Calculated properties

SnO [#31] / rev-vdW-DF2 / cell volume per atom: 20 A^3/atom; vs observed: SnO (P4/nmm): volume = 17.46 Å³/atom (diffraction)
GeSiC2 [#115] / DFT (PBE) / lowest q = 0 optical phonon frequency ν_opt (minus sign if imaginary): 281.8 cm-1 / average high-frequency dielectric constant: 7.575
willemite-II Si3N4, +1.12% shear, axes [001] and [110] / HSE06@PBE / theoretical energy gap: 5.4 eV; vs observed: unstrained Si3N4 (amorphous): band gap = 5.0 eV (approximate value)
In2Al3As5 [#5], -2% isotropic strain within the (001) plane / HSE06@PBE / theoretical minimum vertical band gap: 1.560 eV
BiTe [Fm-3m], +1% biaxial strain in the (110) plane / TPSS / electronic density of states near the Fermi level (within about 0.2 eV): 0.837 states/eV per atom
PbB2SiO6 [#148], at the lattice parameters of PbB2GeO6 / DFT (PBEsol) / conduction-band effective mass: 1.44 m_0
LiNi6Ag2F18 [P321] / PBE+U / magnetic moment: 0.1 μB per atom
cubic double perovskite Pb2LuNbO6 / SCAN / conduction-band effective mass: 0.29 m_0
WTa5Cr2N8 [#12], spin polarisation off / DFT (PBEsol) / electronic density of states near the Fermi level (within about 0.4 eV): 0.449 states/eV per atom / energy relative to the FM-initialized state: 8.22 meV per Cr atom
InAlP2 [P-4m2] / PBEsol+D3(BJ) / cell volume per atom: 22 A^3/atom
RuFeAl2 [#123], at p = 4 GPa / DFT (PBEsol) (remark: doubtful) / magnetic moment: 0.2 μB per atom
zircon GdVO4, +1% isotropic strain within the (110) plane / LAK / magnetic moment: 1.2 μB per atom
TaNbO5 [#6] / r2SCAN meta-GGA / theoretical minimum vertical band gap: 2.856 eV
Hg2STe [#160], at the lattice parameters of Cd2STe / DFT-LDA / electronic density of states near the Fermi level (within about 0.2 eV): 0.083 states/eV per atom / Hill shear modulus: 12.29 GPa / Hill-averaged Young's modulus: 34.38 GPa / elastic stiffness constant C11: 78.82 GPa / elastic stiffness constant C12: 45.74 GPa / elastic stiffness constant C13: 43.15 GPa
GeSe, nanosheet, isotropic in-plane strain of -2% / DFT (PBE) / lowest q = 0 optical phonon frequency ν_opt (minus sign if imaginary): 78.21 cm-1
Sn2WMoSe8 [#44] / r2SCAN+rVV10 / electronic density of states near the Fermi level (within about 0.4 eV): 0.189 states/eV per atom
Ag2AlGaTe4 [#82] / HSE06@PBE / theoretical energy gap: 1.5 eV
CoFe2O4 [#227] / optB86b-vdW / magnetic moment: 0.7 μB per atom; vs observed: saturation moment per atom = 0.529 μB (spinel, 0 K)
Ga2NP [P-6m2], on the lattice of Al2NP / DFT-LDA (remark: doubtful) / electronic density of states near the Fermi level (within about 0.2 eV): 0.085 states/eV per atom
BiVS4 [#10], ε_[010] = +1.5%, uniaxial / DFT-LDA / theoretical energy gap: 0.0 eV
CSi2 [#156] / DFT (PBE) / electronic density of states near the Fermi level (within about 0.4 eV): 0.313 states/eV per atom
RhCo4Ni [#8] / PET-OMat-S (machine-learned potential) / cell volume per atom: 11 A^3/atom
cubic BaSnO3 / DFT (PBEsol) (remark: without LO-TO splitting) / ω_max(Γ): 611 cm-1; vs observed: highest zone-centre phonon = 723 cm⁻¹ (cubic perovskite, single crystal, LO3 mode, flux-grown, far-IR spectroscopy)
Hf2Ga6C [#225] / DFT (PBEsol) (remark: without LO-TO splitting) / ω_max(Γ): 273 cm-1
HgCr2S4 [Fd-3m], -2% uniaxial strain along [001] / PET-OMat-S (machine-learned potential) / ΔE vs. the undeformed cell: 1.372 meV/atom / uniaxial stress (+ tensile, − compressive): -1.219 GPa
HfZr2TiO8 [Pm], +1.2% shear strain between [010] and [100] / DFT (PBE) / ΔE vs. the undeformed cell: -0.098 meV/atom / shear stress: -0.025 GPa
WMo3S4Te4 [#6], ε_biax = +3% in the (001) plane, all other strains zero / rev-vdW-DF2 / conduction-band effective mass: 0.72 m_0
GaB4P5 [#8], -1.2% isotropic strain within the (001) plane / PBE+D3(BJ) / theoretical energy gap: 0.4 eV
TiZnGa2 [#123], ε_[001] = +1.5%, uniaxial / DFT (PBE) / electronic density of states near the Fermi level (within about 0.2 eV): 0.307 states/eV per atom / Fermi velocity averaged over the Fermi surface: 6.323 10⁵ m/s / ΔE vs. the undeformed cell: 1.625 meV/atom / uniaxial stress (+ tensile, − compressive): 2.617 GPa
Zn2TiSnO6 [R3], +1.5% uniaxial strain along [0001], other dimensions held / vdW-DF2 (remark: doubtful) / directionally averaged hole effective mass (harmonic mean): 2.666 m_0
Sn5Ge3Si2 [#8] / PBE+D3(BJ) (remark: doubtful: it includes the strain energy of another functional's geometry) / enthalpy of formation: 0.1 eV per atom
wurtzite CdSe [#186] / SevenNet-0+D3(BJ) (machine-learned potential) / bulk elastic modulus: 51 GPa; vs observed: bulk modulus = 53 GPa (wurtzite)